Computed values

Na2Mg(CO3)2 (R-3) by PBEsol, Reuss's bound at 300 K, on the crystal relaxed again in that => compression modulus 55 GPa; vs measured: bulk modulus 71.1 GPa (single crystal, synchrotron single-crystal XRD in a diamond-anvil cell to 13.7 GPa)
orthorhombic PdSe2 (Pbca) by revPBE+D3 => average volume per atom 19.3 Å^3/atom; vs measured: volume 21.20 Å³/atom (diffraction)
NaGe$_3$P$_3$ (Pmc2$_1$) by LAK => ΔE$_f$ -0.22 eV per atom
AlN by BLYP => a-axis lattice constant 3.142 angstrom, unit-cell edge length c 5.053 angstrom; vs measured: a = 3.11, c = 4.965 Å (cph)
CdO (Fm-3m) by PBEsol => zone-centre transverse optical phonon frequency 253 cm^-1; vs measured: zone-centre TO phonon 32.5 meV
α-Tl by RPBE => isotropic modulus of rigidity 5.06 GPa, E$_{iso}$ 14.0 GPa, Poisson coefficient ν in the isotropic approximation 0.385, elastic constant C$_{11}$ 24.6 GPa, elastic constant C$_{12}$ 18.0 GPa, elastic constant C$_{13}$ 15.7 GPa; vs measured: shear modulus 2.8 GPa (hexagonal), Young's modulus 8.27 GPa, Poisson's ratio 0.454 (hcp), C11 40.8 GPa (single crystal, 300 K), C12 36.6 GPa (hexagonal, single crystal, 298 K), C13 29 GPa (single crystal, 300 K, ultrasonic pulse-echo)
galena (PbS) by r2SCAN (remark: without LO-TO splitting) => highest phonon wavenumber at q = 0 (without LO–TO splitting) 41 cm^-1; vs measured: highest zone-centre phonon 65 cm⁻¹ (at 300 K)
pyrite-type OsTe$_2$ by LDA => average volume per atom 21.4 Å^3/atom; vs measured: volume 21.81 Å³/atom (diffraction)